First-principles data

At the DFT-r2SCAN level, V_N[0] in Ti3PtN (R-3c) (N-rich) shows a formation energy of 4.8 eV.
At the DFT-r2SCAN level, the (20-1) surface of Cu2HgSnTeS3 (Cm) shows a surface energy of 0.4 J/m².
According to DFT-HSE06, Sr3Ga3Ge2SbO14 (P321) has a calculated band gap of 5.0 eV.
According to r2SCAN+rVV10, a (113)-oriented Sc2CuGa8 surface (P4/mmm) has a surface energy of 1.0 J/m².
At the r2SCAN+rVV10 level, barium metatantalate (P-31m) shows a bulk modulus of 100 GPa.
According to DFT-r2SCAN, the (110) surface of Ti4CoBi2 (I4/mcm) has a work function of 4.8 eV.
At the DFT-PBEsol level, a (310)-oriented Na3Ir4Ge4 surface (I-43m) shows a surface energy of 1.2 J/m².
According to r2SCAN+rVV10, Ti3InB (Pm-3m) has a net magnetic moment of 0.0 μB per atom.
According to DFT-r2SCAN, PbZrO4 (P21) has a formation energy of -2.3 eV per atom.
At the r2SCANh level, Bi8CoIn7O24 (P1) (no spin) shows a formation energy of -1.5 eV per atom.
According to r2SCAN+rVV10, Ti3RuO8 (Immm) has a density of 4.94 g/cm³, an energy above competing phases of 44 meV/atom and a cohesive energy of 6.47 eV/atom.
At the DFT-r2SCAN level, CeFeCo (Imma) shows a formation energy of 0.0 eV per atom.
According to HSE06+D3, CdZn2Se3 (Cc) has a calculated least direct gap of 2.13 eV, a calculated band gap with spin-orbit coupling of 2.00 eV, a density of 5.56 g/cm³ and an energy above competing phases of 6 meV/atom.
At the DFT-PBEsol level, Mn13Ge2 (P-1) (remark: the magnetic order is undecided) shows a net magnetic moment of 0.0 μB per atom.
At the r2SCAN+rVV10 level, LiIrGe4 (I4/mcm) shows an elongation of the equilibrium shape of 1, a flatness of the equilibrium shape of 1.05, a share of the equilibrium shape on its main form of face of 24 %, a mean surface energy of the equilibrium shape of 1.10 J/m², a formation energy of a 5 nm particle of -0.120 eV per atom and a sphericity of the equilibrium shape of 0.95.
According to DFT-r2SCAN, Ta2W3Mo4 (P-3m1) has a density of 14.80 g/cm³, an energy above competing phases of 61 meV/atom, a cohesive energy of 7.00 eV/atom and a states at Fermi level of 0.42 per eV per atom.
At the DFT-r2SCAN level, a (130)-oriented Hf3InN surface (Cmcm) shows a surface energy of 1.8 J/m².
At the DFT-r2SCAN level, a (11-20)-oriented Zr3Cu4Ge2 surface (P-62m) (remark: on the Zr2Cu side of (11−20), N next to Zr, H to Cu and Zr) shows a barrier to splitting adsorbed NH3 in r2SCAN of 0.64 eV, an energy of NH3's fragments side by side in r2SCAN of -2.05 eV and a transition-state energy for splitting NH3 in r2SCAN of -0.627 eV.
At the r2SCAN+rVV10 level, Ag2GeS3 (Cc) shows a shear modulus of 17 GPa and a Young's modulus of 45 GPa.
According to DFT-r2SCAN, Rb2Ga2Sb2O7 (P-3m1) has a density of 4.46 g/cm³, an energy above competing phases of -38 meV/atom and a cohesive energy of 4.32 eV/atom.
At the DFT-HSE06 level, HgCdSeS (Cc) shows a calculated least direct gap of 0.92 eV and a calculated band gap with spin-orbit coupling of 0.86 eV.
At the DFT-r2SCAN level, CaY2BeO5 (Pna21) shows an electronic permittivity by r2SCAN of 4.06.
At the DFT-r2SCAN level, PbLaO (P4/nmm) shows a volume of 24 Å³ per atom.
According to DFT-r2SCAN, a (011)-oriented BiCu3S3 surface (P212121) has a surface energy of 0.3 J/m².
At the r2SCAN+rVV10 level, In36ReTe17Se18 (P3m1) shows a net magnetic moment of 0.0 μB per atom.
At the r2SCAN+rVV10 level, GeAsTe2 (P4/mmm) shows a formation energy of 0.1 eV per atom.
According to r2SCAN+rVV10, Na6GaAs3 (P21/c) has a formation energy of -0.5 eV per atom.
According to r2SCAN+rVV10, Nb2MoO6 (P-31m) has a bulk modulus of 196 GPa.
At the DFT-r2SCAN level, YTa2N4 (Pnma) shows a shear modulus of 142 GPa and a Young's modulus of 356 GPa.
At the the study of a defect (r2SCAN+rVV10, against HSE06's band edges) level, Cu_Ge in orthorhombic germanium monosulfide shows a defect's formation energy in mid-gap, under the growth that favours it of 0.37 eV.
According to r2SCAN+U, Ca3LaCr2Ti2O12 (P1) has a bulk modulus of 190 GPa.
At the QSGW with the vertex level, high quartz (silica) shows a band gap by QSGW with the vertex of 10.58 eV and a least direct gap by QSGW with the vertex of 10.77 eV. In experiments on SiO2 (P42/mnm), the optical gap is 8.75 eV (single crystal, 290 K, optical absorption threshold). In experiments on SiO2 (phase not stated), the band gap is 9.0 eV (300 K).